| formula | space group | system | method | result | experimental value |
|---|---|---|---|---|---|
| MnSbS₂Br | C2/m, No. 12 | -1% (001) biaxial strain | HSEsol | highest spin moment of any atom 4.534 μ_B | - |
| Ba2PrRuO6 | P4/mmm | P4/mmm order with 67% unlike pairs | HSE12s | highest spin moment of any atom 1.616 μ_B | Ba2PrRuO6 (P21/c): ordered moment = 2.2 μB (for Pr, give or take 0.1, at 7 K, by neutron diffraction) |
| BaLaNiAsO6 | Cm | - | GAM | highest spin moment of any atom 1.519 μ_B | - |
| VNi₂PO₇ | Cm, No. 8 | 120° magnetic spiral | GGA-PBEsol | highest spin moment of any atom 1.526 μ_B; magnetic energy difference E − E(FM start) -1.596 meV per Ni atom | - |
| UNCl | P4/nmm, No. 129 | - | rVV10 | highest spin moment of any atom 1.614 μ_B | - |
| MnMg₂Se₃ | Imm2, No. 44 | under an applied pressure of 1 GPa | HSE06 hybrid DFT | highest spin moment of any atom 4.465 μ_B | - |
| FeOBr | P2/c, No. 13 | - | rVV10 | highest spin moment of any atom 3.454 μ_B | - |
| Ba2LaRuO6 | R-3 | -0.8% uniaxial strain along [1-100] | TASK | highest spin moment of any atom 2.176 μ_B | unstrained Ba2LaRuO6 (P-1): ordered moment = 1.96 μB (powder, for Ru, neutron diffraction) |